Ca2PbAlF9 (P-1): calculated and measured properties

Volume: measured: 13.36 Å³/atom (diffraction); 13.34 Å³/atom (diffraction) | calculated: r²SCAN+rVV10 12.95 Å³/atom; DFT-r2SCAN 13.19 Å³/atom